SmZnThN3 in R3m | DFT-r2SCAN | energy of formation: -1.3 eV/atom
Rb2CuAuBr6 in C2/m | HSEsol | theoretical band gap: 1.3 eV
alpha-trisodium hexafluoroaluminate | PBE0 | net moment: 0.0 μB/atom
Zr2Cr3Si3H in P4/nmm | DFT-r2SCAN | volume: 14 Å³/atom
europium(II) sulfate (EuSO4) in I-42m | the Hubbard-I limit (on PBEsol, with multiplets scaled to measurement) | f ion's valence in the Hubbard-I limit: 2
Ho2CoPa4O14 in P42/mnm | r2SCAN+U | bulk modulus: 151 GPa
Fe2O3 in Cm | PBE+U | net moment: 0.0 μB/atom; vs lab value: Fe2O3 (γ): saturation moment per atom 0.46 μB (0 K)
RbAg in Pm-3m | DFT-r2SCAN | net moment: 0.0 μB/atom